Simulation summary

PET-MAD-S 1.6 (machine-learned potential) predicts that AgCu2Al [Imm2, #44] (-2.4% uniaxial strain along [001]) has an atomic volume of 13.6 Å3/atom.
LAK predicts that PbGe2 [P-3m1, #164] has an atomic volume of 31.1 Å3/atom.
Tersoff (force field) gives ordered Ge0.6Si0.4 [R3m, #160] (-1.5% biaxial strain in the (100) plane) an atomic volume of 21.1 Å3/atom.
GGA-PBEsol gives Fe5Co4Ni [Cmmm, #65] (+0.8% biaxial strain in the (001) plane) an atomic volume of 11.0 Å3/atom.
PET-OMat-S (machine-learned potential) gives TiVSi4 [F222] (-3.6% biaxial strain in the (100) plane) an atomic volume of 12.7 Å3/atom.
GGA-PBEsol gives ordered Cd0.5Zn0.5Se [P3m1, #156] an atomic volume of 25.2 Å3/atom.
In the lab, unstrained La (Fm-3m) shows a volume of 37.30 Å³/atom (diffraction). LDA gives hcp La [P6_3/mmc, #194] (+1% biaxial strain in the (0001) plane) an atomic volume of 32.9 Å3/atom.
Experiment gives CuBiS2 (Pnma) a volume of 21.81 Å³/atom (diffraction). GGA-PBE predicts that CuBiS2 [I-42d, #122] has an atomic volume of 24.9 Å3/atom.
GGA-PBE gives delafossite YCuO2 [R-3m, #166] an atomic volume of 15.6 Å3/atom.
MACE-MPA-0 (machine-learned potential) gives YMnCo [Imma, #74] an atomic volume of 16.3 Å3/atom.
r²SCAN predicts that IrCu [P4/mmm] has an atomic volume of 13.1 Å3/atom.
In experiments on unstrained BaYMn2O5 (P4/nmm), the volume is 13.08 Å³/atom (diffraction). GGA-PBEsol gives BaYMn2O5 [P4/mmm] (+2.4% uniaxial strain along [001]) (remark: not the ground state) an atomic volume of 12.5 Å3/atom.
MACE-MPA-0 (machine-learned potential) predicts that Sc2RuAlO6 [I4/m, #87] has an atomic volume of 10.3 Å3/atom.
MACE-MPA-0 (machine-learned potential) gives Ba2LaAg5O6 [C2/m, #12] an atomic volume of 17.6 Å3/atom.
PBE+D3(BJ) predicts that ordered Sn0.2Si0.8C [I-4, #82] has an atomic volume of 11.3 Å3/atom.
PET-MAD-S 1.6+D3(BJ) (machine-learned potential) predicts that ScTaAs2I2 [Pm] (at 1 GPa) has an atomic volume of 27.1 Å3/atom.
GGA-PBE gives AuGaSe2 [P3m1, #156] an atomic volume of 26.7 Å3/atom.
GGA-PBEsol predicts that In7NP6 [Imm2, #44] has an atomic volume of 23.7 Å3/atom.
Experiment gives BaTe (Fm-3m) a volume of 42.62 Å³/atom (diffraction). GGA-PBE predicts that rock-salt BaTe [Fm-3m] has an atomic volume of 44.3 Å3/atom.
WC gives ordered Mg0.5Cd1.5CuO3 [P3m1, #156] an atomic volume of 13.4 Å3/atom.
PET-OMat-S (machine-learned potential) gives CuAu-ordered GaP0.5As0.5 [P-4m2, #115] an atomic volume of 22.3 Å3/atom.
PET-OMAD-S (machine-learned potential) gives Pb6ZnSe7 [R-3m, #166] an atomic volume of 26.8 Å3/atom.
As measured, PdSi (Pnma) has a volume of 14.51 Å³/atom (diffraction). GGA-PBEsol gives PdSi [P4/nmm, #129] an atomic volume of 14.0 Å3/atom.
SevenNet-l3i5 (machine-learned potential) gives YFe2 [P6_3/mmc, #194] an atomic volume of 16.3 Å3/atom.